Calculated properties

Calculations on the Zr-Ru compound Zr5Ru3 (space group #123) (-2.25% [110] uniaxial strain, lateral dimensions fixed) with r²SCAN+SOC yield a calculated E_gap of 0.0 eV. Calculations on delafossite CuAlO2 (space group #166) (uniaxially strained by -2% along [0001]) with rigid-ion Morse (force field) yield an average volume per atom of 10 Å³/atom. Measurements on unstrained CuAlO2 (R-3m) find a volume of 10.04 Å³/atom (diffraction). With LDA, we obtain for the titanium germanide Ti3Ge (space group #223) (keeping the Ti3Sn lattice) a D(E) averaged from about 0.2 eV below to about 0.2 eV above E_F of 1.626 states/eV per atom and a maximum local spin moment of 0.000 μB. With PBEsol, we obtain for the Sc-Ni-Cu compound Sc3NiCu2 (space group #123) an average volume per atom of 16 Å³/atom.